Calculated properties

Ni3Co7 (space group C2/m) was studied in PET-OMat-S (machine-learned potential), where its compression modulus equals 179 GPa.

NbMo8 (space group No. 139) was studied in MACE-MPA-0 (machine-learned potential), where its compression modulus equals 304 GPa.

Within PET-OMAD-S (machine-learned potential), NiAl (space group P213) is found to have a compression modulus of 153 GPa. In the lab, NiAl (Pm-3m) shows a bulk modulus of 166 GPa.

Within hybrid DFT (HSE06), Al8P5Bi3 (space group No. 38) is found to have a compression modulus of 70 GPa.

Rh2Au (space group No. 164) was studied in PET-OMat-S (machine-learned potential), where its compression modulus equals 190 GPa.

Mn2Hg2SeTe3 (space group No. 156) was studied in MACE-MPA-0 (machine-learned potential), where its compression modulus equals 39 GPa.

Within EAM (force field), TaWAl10 (space group No. 149) is found to have a compression modulus of 70 GPa.

Within DFT-PBEsol, CsKS (space group No. 62) (fixed RbKS cell) is found to have a compression modulus of 27 GPa.

CaPt2Al (space group No. 123) was studied in DFT-PBEsol, where its compression modulus equals 126 GPa.

MoFeIr2 (space group No. 47) was studied in SevenNet-0 (machine-learned potential) (remark: not the ground state), where its compression modulus equals 293 GPa.

Within DFT-PBEsol, AuZn2Ag (space group P4/mmm) is found to have a compression modulus of 126 GPa.

Within EAM (force field), Fe3CoPdNi (space group P4mm) (remark: doubtful: it relaxed to a cell whose proportions differ from the given one's by over 8%) is found to have a compression modulus of 164 GPa.

Zn2Hg2STe3 (space group No. 160) was studied in Stillinger-Weber (force field), where its compression modulus equals 51 GPa.

Within MACE-MPA-0 (machine-learned potential), PdNi6Ge4 (space group No. 156) is found to have a compression modulus of 139 GPa.

HgSe (space group R3m) was studied in PET-MAD-S 1.6 (machine-learned potential), where its compression modulus equals 46 GPa. Experiment gives HgSe (zinc blende, F-43m) a bulk modulus of 51.6 GPa (high-pressure elastic constant measurement).

Within MACE-MPA-0 (machine-learned potential), TaFe2B (space group No. 63) is found to have a compression modulus of 252 GPa.

Within PET-MAD-S 1.6+D3(BJ) (machine-learned potential), MgHgZnS3 (space group No. 156) is found to have a compression modulus of 64 GPa.

Ag2CdGeS4 (space group No. 121) was studied in PET-MAD-S 1.6 (machine-learned potential), where its compression modulus equals 56 GPa.

Y2InC (space group P63/mmc) was studied in SevenNet-l3i5 (machine-learned potential), where its compression modulus equals 77 GPa.

Mg2HfZrN4 (space group P2/m) was studied in hybrid DFT (HSE06), where its compression modulus equals 196 GPa.

PdAgCuSe4 (space group No. 74) was studied in MACE-MPA-0 (machine-learned potential) (remark: doubtful: it relaxed to a cell whose proportions differ from the given one's by over 8%), where its compression modulus equals 66 GPa.

Within PET-OMat-S (machine-learned potential), Zr5In2Pb (space group I4/mmm) is found to have a compression modulus of 89 GPa.

PtIn4 (space group Im-3m) was studied in DFT-PBEsol, where its compression modulus equals 70 GPa.

HfZrAg (space group No. 107) was studied in DFT (r2SCAN), where its compression modulus equals 115 GPa.

Al5P3As2 (space group C2) was studied in DFT-PBEsol, where its compression modulus equals 81 GPa.

Within PET-MAD-S 1.6 (machine-learned potential), In3GaAl2PN5 (space group No. 8) is found to have a compression modulus of 141 GPa.

InAlO3 (space group No. 221) was studied in SevenNet-0 (machine-learned potential), where its compression modulus equals 188 GPa.

Within DFT (r2SCAN), Ba4Ni (space group No. 221) is found to have a compression modulus of 13 GPa.

Rb2Cd2AsBi (space group No. 99) was studied in DFT-PBEsol, where its compression modulus equals 22 GPa.

Sr4Te3 (space group No. 166) was studied in DFT-PBEsol, where its compression modulus equals 27 GPa.

NbNi7 (space group No. 187) was studied in SevenNet-l3i5 (machine-learned potential), where its compression modulus equals 210 GPa.

Within PBEsol+D3(BJ), Li2Ga2Se3Te (space group No. 5) is found to have a compression modulus of 41 GPa.